We ran HSE06 on Co4NbZr2Ge4 (Imm2) and found that its cell volume per atom is 14.2 A^3/atom.
When AlYO3 (Pmc21) is calculated with SevenNet-l3i5 (machine-learned potential), the cell volume per atom is 11.3 A^3/atom. Experimentally, AlYO3 (P63/mmc) has a volume of 12.34 Å³/atom (diffraction).
We ran SevenNet-l3i5 (machine-learned potential) on HgPd (P213) and found that its cell volume per atom is 18.9 A^3/atom. Experiment gives HgPd (P4/mmm) a volume of 16.91 Å³/atom (diffraction).
When Ti3Ta2C5 (Immm) is calculated with PBEsol, the cell volume per atom is 10.3 A^3/atom.
We ran PET-OMat-S (machine-learned potential) on Ga3PdSc2 (P63/mmc) and found that its cell volume per atom is 17.5 A^3/atom.
When ordered Al0.5In0.25Ga0.25P0.75Sb0.25 (Amm2) is calculated with r2SCAN, the cell volume per atom is 23.7 A^3/atom.
We ran MACE-MPA-0 (machine-learned potential) on Al5Cu3Ni2 (Cm) and found that its cell volume per atom is 13.5 A^3/atom.
When W3B (Cmcm) is calculated with r2SCAN, the cell volume per atom is 13.3 A^3/atom.
When Hf2CBi (P63/mmc) is calculated with PBEsol, the cell volume per atom is 17.7 A^3/atom.
When Mg3CaF8 (Pm-3m) is calculated with HSE06, the cell volume per atom is 10.9 A^3/atom.
When CaSiO3 (Cmcm) is calculated with rigid-ion Morse (force field), the cell volume per atom is 9.9 A^3/atom. When CaSiO3 (P-1) is measured, the volume is 13.23 Å³/atom (diffraction).
When chalcopyrite CdSiSb2 is calculated with PET-OMat-S+D3(BJ) (machine-learned potential), the cell volume per atom is 30.0 A^3/atom.
We ran PBEsol on Ta2SrO6 (P-31m) and found that its cell volume per atom is 14.3 A^3/atom. In experiments on Ta2SrO6 (Pnma), the volume is 13.12 Å³/atom (diffraction).
We ran PBEsol on V3Ni (Pm-3n) and found that its cell volume per atom is 12.2 A^3/atom.
We ran r2SCAN on PtPd3K4Rb2Cs2Te8 (P1) and found that its cell volume per atom is 35.3 A^3/atom.
We ran MS1 on ordered CdSi0.5Ge0.5P2 (I-4) and found that its cell volume per atom is 22.0 A^3/atom.